| Compound | Space group | System | Theory | Remark | Result | measured |
|---|---|---|---|---|---|---|
| Cs<sub>2</sub>SnPbSb<sub>2</sub> | No. 6 | - | PBEsol | - | highest zone-centre vibration of the computed cell 153.9 cm⁻¹; energy of mixing from CsSnSb and CsPbSb in the P3m1 structure 0.696 meV/atom | - |
| YLiAu<sub>4</sub> | No. 160 | - | PET-MAD-S 1.6 (machine-learned potential) | - | lowest optical phonon at the zone centre (negative if imaginary) 42.14 cm⁻¹ | - |
| ordered NaInSe<sub>0.5</sub>Te<sub>1.5</sub> | No. 5 | - | optPBE-vdW | - | electron effective mass 0.20 m_e | - |
| Pb<sub>3</sub>Ga<sub>3</sub>Ge<sub>2</sub>SbO<sub>14</sub> | No. 150 | - | HSE06 | - | calculated smallest direct gap 4.081 eV | - |
| Al2Se5 | I4/m | +2% uniaxial strain along [100] | PBEsol | - | volume 24.1 Å³/atom | - |
| LiSnBr<sub>3</sub> | No. 11 | - | optB88-vdW | - | formation energy -1.35 eV/atom | - |
| SbRh3 | Pm-3m | -2.4% biaxial strain in the (001) plane | r2SCAN | - | calculated band gap 0.00 eV | - |
| spinel CdIn2O4 | Fd-3m | -1.2% biaxial strain in the (111) plane | HSE06 | - | volume 13.7 Å³/atom | unstrained CdIn2O4 (Fd-3m): volume = 13.75 Å³/atom (diffraction) |
| Ta3Sn | Pm-3n | -1.5% uniaxial strain along [111] | r2SCAN | doubtful: the k-mesh, or the interpolation on it, may be too coarse | mean transverse strain 0.754 % | - |
| NaErSe<sub>2</sub> | No. 166 | - | PET-OMat-S (machine-learned potential) | without LO-TO splitting | highest zone-center phonon 182 cm-1 | - |
| ordered AlP<sub>0.25</sub>As<sub>0.25</sub>Sb<sub>0.5</sub> | No. 121 | - | PBEsol | - | volume 25.2 Å³/atom | - |
| ZnSiSO2 | Pmc21 | at 4 GPa | PBEsol | - | calculated smallest direct gap 1.813 eV | - |
| LaPd3Si | P4mm | - | revTPSS | - | density of states within about 0.2 eV of the Fermi level 0.594 states/eV per atom | - |
| Ba<sub>2</sub>CaZnO<sub>4</sub> | No. 65 | - | MACE-MPA-0 (machine-learned potential) | doubtful: the cell and its end members may not have kept one structure | energy of mixing from Ca3ZnO4 and Ba3ZnO4 in the Cmmm structure 107.4 meV/atom | - |
| WCoCu | No. 44 | - | WC | - | density of states within about 0.2 eV of the Fermi level 0.636 states/eV per atom; mean Fermi velocity 3.798 10⁵ m/s | - |
| Sc<sub>5</sub>N<sub>4</sub> | No. 166 | - | r2SCAN+D3(BJ) | - | volume 12.8 Å³/atom | - |